Computed values

TaNbCN in R3m, rhombohedral (biaxial ε_∥ = -1.5%, (11-20) plane) was studied in PET-OMat-S (machine-learned potential), where its volume equals 11.0 Å³/atom.

MgGeSi2N4 in I-4, tetragonal was studied in DFT (PBE), where its volume equals 11.6 Å³/atom.

Within DFT (PBEsol), TaOTe in Pmn21, orthorhombic (at 7.5 gigapascals) is found to have a volume of 16.7 Å³/atom.

Within DFT (PBE), GaAl5N6 in P31m is found to have a volume of 10.8 Å³/atom.

Within Stillinger-Weber (force field), HgZnSe2 (mercury zinc selenide) in P3m1, trigonal (ordering with P3m1 symmetry, 25% of pairs unlike) is found to have a volume of 25.3 Å³/atom.

Within r2SCAN meta-GGA, Ba in I4/mmm is found to have a volume of 64.8 Å³/atom. Experimentally, Ba (Im-3m) has a volume of 63.44 Å³/atom (300 K, diffraction).

thallium gallium selenide in I222, orthorhombic was studied in DFT (PBE), where its volume equals 27.6 Å³/atom. In the lab, TlGaSe2 (I4/mcm) shows a volume of 26.01 Å³/atom (diffraction).

Within DFT (PBEsol), zinc tin trioxide in R32, rhombohedral (biaxial ε_∥ = -2%, (0001) plane) is found to have a volume of 11.2 Å³/atom.

Ti2CN in R-3m, rhombohedral was studied in DFT (PBE), where its volume equals 9.9 Å³/atom.

Within DFT (PBE), GeSi3 in P3m1 is found to have a volume of 21.2 Å³/atom.

SnGe2S3 in Cm, monoclinic was studied in DFT (PBEsol) (remark: doubtful: it relaxed to a cell whose proportions differ from the given one's by over 8%), where its volume equals 21.6 Å³/atom.

Within PET-OMAD-S (machine-learned potential), intermetallic ZrTiIr4 in F-43m, cubic (at 5 gigapascals) is found to have a volume of 15.8 Å³/atom.

SnPtS2Te2 in Cm, monoclinic was studied in DFT (PBE), where its volume equals 28.0 Å³/atom.

Within DFT (PBEsol), Pd4GeSn in P-6m2 is found to have a volume of 15.6 Å³/atom.

Within AM05, ZnI2O6 in P21 (remark: doubtful: it relaxed to a cell whose proportions differ from the given one's by over 8%) is found to have a volume of 13.8 Å³/atom.

SnSSe in P-3m1, trigonal was studied in r²SCAN+D3(BJ) (remark: doubtful), where its volume equals 24.6 Å³/atom.